Computed values

| Crystal | Symmetry | Case | Theory | Remark | Result | expt. |
|---|---|---|---|---|---|---|
| LaB2C2 | P4/mbm, tetragonal | - | LAK | doubtful: it includes the strain energy of another functional's geometry | formation enthalpy -0.53 eV atom⁻¹ | - |
| ZnSc2O4 spinel | - | - | r2SCAN+D3(BJ) | - | bulk elastic modulus 168 GPa | - |
| Lu2O3 | P-3m1, trigonal | - | r2SCAN | - | calculated E_gap 5.06 eV | Lu2O3 (cubic, Ia-3): band gap = 5.8 eV |
| MgZn2S3(0 1 0) slab | Cm, monoclinic | 17.2 Å film | HSE06@PBE | - | calculated E_gap 3.86 eV | - |
| TaPtSi2(1 0 0) slab | Pmn2_1, orthorhombic | 5.2 Å film | revPBE | - | work function φ 4.62 eV | - |
| Cs2NaInF6 | Fm-3m, cubic | - | HSE06@PBE | - | calculated largest Eg near the Fermi energy 7.490 eV; calculated electronic gap between occupied and empty levels 7.490 eV | - |
| HfZrC2 | R-3m | neutral Hf vacancy, 28-atom cell, from the pure elements | PBE | doubtful: it includes the strain energy of another functional's geometry | energy of formation 9.49 eV | - |
| alpha-GaN | - | C dopant on a N site (C(N)), under -0.75% of biaxial strain in the (0001) plane, 1 in 18 | PBEsol | - | calculated largest Eg near the Fermi energy 1.779 eV; calculated electronic gap between occupied and empty levels 0.000 eV | undoped GaN (P63mc): band gap = 3.34 eV |
| Zr3S2Se4 | P-3m1 | neutral Se-on-Zr antisite (next to 6 Se), 36-atom cell | LDA | - | calculated largest Eg near the Fermi energy 0.378 eV; calculated electronic gap between occupied and empty levels 0.378 eV | - |
| PtNiSi(1 0 0) slab | I-4m2, tetragonal | 9.7 Å film | PBEsol | - | surface formation energy 1.72 J m⁻² | - |
| HfSiTe | P4/nmm, tetragonal | - | RPBE | - | density of electronic states g(E) within roughly 0.2 eV on either side of the Fermi level 0.240 states/eV per atom | - |
| Hg5In2Te8 | I-4m2 | - | PBEsol | - | cell parameter a 9.051 Å; c-axis lattice parameter 12.64 Å | - |
| zinc-blende GaSb | - | - | r2SCAN | - | volume 28.8 Å³/atom | - |
| GeAsSe | Pnna, orthorhombic | freestanding sheet, 3 layers | HSE06@PBE | - | calculated E_gap 2.49 eV | - |
| ZnCd3Te3Se | R3m | - | PET-OMat-S (machine-learned potential) | - | volume 32.9 Å³/atom | - |
| Tl2PbSnTe4 | - | (100)-cut slab, about 7 Å thick ({0001} on the underlying hexagonal axes), with Cs for the outermost Tl | PBE | - | work function φ 1.55 eV | - |
| cubic BaF2 | Fm-3m, cubic | - | PW91 | - | calculated largest Eg near the Fermi energy 6.939 eV; calculated electronic gap between occupied and empty levels 6.939 eV | band gap = 10.5 eV |
| Pt3S2Se4(0 1 0) slab | C2/m, monoclinic | 7.4 Å film | PBEsol | - | surface formation energy 1.17 J m⁻² | - |
| Zr2GeSiO8 | I-4, tetragonal | - | HSE06@PBE | - | calculated E_gap 6.20 eV | - |
| SnSi2Ge3 | P3m1, trigonal | - | PET-MAD-S 1.6 (machine-learned potential) | - | bulk elastic modulus 67 GPa | - |
| C15 ZrMo2 | Fd-3m | Hf substituting for Zr, 1 in 8 | r2SCAN | - | cell parameter a 7.590 Å; ⟨dNN⟩ (dopant site, 16-fold coordination) 3.176 Å; ΔV/V (per-atom volumes) -0.250 % | - |
| PdNiGe2 | Pmc21 | (010) surface, 6.0 Å film | PBEsol | - | density of electronic states g(E) within roughly 0.2 eV on either side of the Fermi level 0.515 states/eV per atom | - |
| Mn2GaAl(1 1 0) slab | Pmmm, orthorhombic | 13.0 Å film | PBEsol | doubtful: it includes the strain energy of another functional's geometry | surface formation energy 1.80 J m⁻² | - |
| CoPd2Ni | Pmm2 | (110) surface, 8.5 Å film | PBEsol | - | work function φ 5.13 eV | - |